r²SCAN run on YAlF6 (Fm-3m) (remark: without LO-TO splitting) finished: top zone-centre optical mode = 660 cm-1
GGA-PBEsol run on trigonal Cs3ClI2 (P-3m1, trigonal) finished: me* = 0.35 m_0
r²SCAN run on orthorhombic ZrSi2 (Cmcm, orthorhombic) finished: lowest q = 0 optical phonon frequency ν_opt (minus sign if imaginary) = 154.7 cm-1
PET-OMAD-S (machine-learned potential) run on tetragonal Li2CsTeBr (I4mm, tetragonal) finished: elastic tensor component C44 = 4.87 GPa, ν (Hill average) = 0.261, longitudinal sound speed in the polycrystalline material = 2.487 km s⁻¹, polycrystalline transverse sound velocity = 1.413 km s⁻¹, elastic Debye temperature θD = 150.9 K
r²SCAN run on AuPdIn2 (Pm) (remark: doubtful) finished: average Fermi velocity = 8.104 10⁵ m/s
r²SCAN run on tetragonal ScCaSb (P4/nmm, tetragonal) finished: out-of-plane (c-axis) ρλ product = 38.65 10⁻¹⁶ Ω m²
r²SCAN run on trigonal MgRaAsH (P3m1, trigonal) (remark: without LO-TO splitting) finished: top zone-centre optical mode = 1037 cm-1
vdW-DF3-opt1 run on cubic IrNb3 (Pm-3n, cubic) finished: volume per atom = 16.8 Å³ per atom [lab value: volume 16.92 Å³/atom (diffraction)]